DFT results

Formula  Symmetry  System  expt.  Method  Remark  Result
V2ScN2Cl  P-6m2, hexagonal  -  -  PET-OMat-S (machine-learned potential)  -  E_form -1.12 eV per atom
Sr2BiTaO6  Amm2  -  -  PBEsol  -  V/N 16.4 Å3/atom
2H-Ge  -  -  Ge (Fd-3m): volume = 22.64 Å³/atom (298 K, diffraction)  r²SCAN  -  V/N 22.9 Å3/atom
Ge3Si  R-3m, rhombohedral  -  -  PBE  doubtful: the gap is so narrow that the bands may be inverted  electron effective mass m* 0.13 m0
Mo5Nb  Cmmm, orthorhombic  +2% biaxial strain parallel to (001)  -  PBEsol  -  longest Mo bond length in the first coordination shell 3.213 Å; relative change in the (001) interplanar spacing -1.830 %
GaScN2  P4/mmm, tetragonal  6 GPa  -  SevenNet-0 (machine-learned potential)  -  V/N 10.5 Å3/atom
alpha-Cr2O3  -  -1% biaxial strain parallel to (10-10)  -  r²SCAN+rVV10  -  magnetic moment per atom 0.00 μ_B/atom
AlVSe4  -  sheet, +1.5% biaxial strain in its plane  -  PET-OMAD-S (machine-learned potential)  -  strain energy 3.184 meV per atom; average in-plane stress (tensile positive) 0.976 N/m
GaInP2  P3m1, trigonal  -  -  PBE  -  V/N 23.6 Å3/atom
WNbO4  P-6m2  -1% biaxial strain in the (0001) plane  -  PBE+D3(BJ)  -  relative change in the (0001) interplanar spacing 0.422 %
Bi2Te2Se  -  2D sheet, biaxial in-plane strain ε = +1.6%  -  PBEsol  without LO-TO splitting  highest-frequency Γ mode without LO–TO splitting 154 1/cm
VZrO4  P-4m2, tetragonal  -  -  PET-OMat-S (machine-learned potential)  -  V/N 10.7 Å3/atom
WS2  -  2D sheet, +3% uniaxial strain along the shortest lattice vector  -  PBE0@PBE  -  calculated band gap 2.74 eV
Ni2PtCoSi4  Pm, monoclinic  -  -  SevenNet-l3i5 (machine-learned potential)  -  minimum optical phonon frequency ω_min at the Γ point (imaginary modes negative) 95.02 1/cm
HfSi7C8  Pm  -  -  PET-OMAD-S+D3(BJ) (machine-learned potential)  -  bulk modulus 205 GPa
GaAl3Sb4  P-4m2  at 2 GPa  -  LDA  -  directionally averaged hole effective mass (harmonic mean) 0.155 m0
4H-Si  P63/mmc  -  a = 3.837, c = 12.586 Å (4-layer polytype, synchrotron X-ray diffraction); Si (Fd-3m): density = 2.33 g/cm³ (bulk)  PBE  -  ρ 2.275 g cm⁻³; mean NN distance 2.367 Å; length of lattice vector a 3.864 Å; c-axis lattice parameter 12.68 Å; average nearest-neighbor distance at the 4-coordinate Si site 2.370 Å
TaHfC2  P4/mmm, tetragonal  -  -  r²SCAN  -  Debye temperature derived from elastic moduli 585.9 K
Nb2CN  P-3m1, trigonal  P-3m1 configuration, 8% heteroatomic pairs  -  r²SCAN  -  near-Fermi-level density of states (DOS, window half-width ≈ 0.4 eV) 0.369 states/eV per atom
tetragonal perovskite TiBaO3  -  +1.2% biaxial strain parallel to (110)  unstrained TiBaO3 (P4mm): smallest direct gap = 3.05 eV (298 K, optical absorption)  PBEsol  -  calculated direct band gap 2.288 eV
NiAs2  Fm-3m, cubic  -  -  PBE  -  near-Fermi-level density of states (DOS, window half-width ≈ 0.2 eV) 0.322 states/eV per atom; Fermi-surface average of v_F 5.441 10⁵ m/s
PbAu2PSb  Amm2, orthorhombic  +3% biaxial strain parallel to (001)  -  PBE  -  V/N 27.7 Å3/atom
FeTa2Zr  P4/mmm, tetragonal  -  -  SevenNet-l3i5 (machine-learned potential)  -  bulk modulus 161 GPa
half-Heusler SnNiHf  -  uniaxial strain ε = -4.5% along [111]  -  r²SCAN  -  calculated direct band gap 1.128 eV
Ca4BiAs  I4mm  -  -  r²SCAN  -  V/N 30.3 Å3/atom
VZrCaSrO6  Pmmm, orthorhombic  -  -  PBEsol  -  E_form -3.03 eV per atom
LiH  Fm-3m  -  formation enthalpy = -0.46833 eV/atom (298 K, calorimetric)  r²SCAN  -  E_form -0.46 eV per atom
MnSe  P63/mmc, hexagonal  ε = +1% along [0001], all other strain components zero  -  r²SCAN  -  minimum optical phonon frequency ω_min at the Γ point (imaginary modes negative) 92.02 1/cm
Hg3MgS2Te2  P3m1, trigonal  -  -  PBE0  -  calculated band gap 0.66 eV
Hg4SSe3  Cm, monoclinic  -  -  PBEsol  -  ρ 7.903 g cm⁻³; mean NN distance 2.608 Å; length of lattice vector a 15.91 Å; lattice parameter b 4.302 Å; c-axis lattice parameter 7.444 Å; β angle of the conventional unit cell 117.9 deg
α-MgH2  -  -  bulk modulus = 45 GPa (TiO2 type)  LDA  -  bulk modulus 55 GPa
YI3  P-31m, trigonal  -  -  HSE06  -  calculated band gap 3.56 eV